DFT results

Task: estimate the r2SCANh result for tetragonal Li2CuPO4 (No. 121).
Answer: volume per atom 10 Å³/atom

Task: estimate the GGA-PBE result for orthorhombic CrHSeS (No. 74).
Answer: calculated band gap E_g 0.2 eV

Q: What does r2SCAN+U+rVV10 give for trirutile-type LiV2F6?
A: The magnetic moment per atom is 0.6 μ_B/atom.

As measured, YBi2O4I (P4/mmm) has a volume of 18.14 Å³/atom (diffraction).
Task: estimate the r²SCAN result for YBi2O4I (P4/mmm).
Answer: volume per atom 18 Å³/atom

Task: estimate the r²SCAN result for monoclinic Ac4Cu3IrO12 (No. 12).
Answer: volume per atom 13 Å³/atom

Q: What does r2SCAN+rVV10 give for rhombohedral Sr2GaOsO6 (No. 166)?
A: The magnetic moment per atom is 0.3 μ_B/atom.

When NaNiO2 (monoclinic Jahn-Teller distorted layered structure, C2/m) is measured, the ordered moment is 1 μB (powder, for Ni, neutron diffraction).
Q: What does r2SCAN+U give for monoclinic sodium nickel dioxide (NaNiO2) (No. 14) (remark: the magnetic order is undecided)?
A: The maximum local magnetic moment is 1.01 μB, the magnetic polarization J is 0.00 T and the FM stabilisation energy against the most favourable competing order is -1 meV per magnetic atom.

Task: estimate the r²SCAN result for Cs2NaVF6 (R-3m).
Answer: calculated band gap E_g 1.1 eV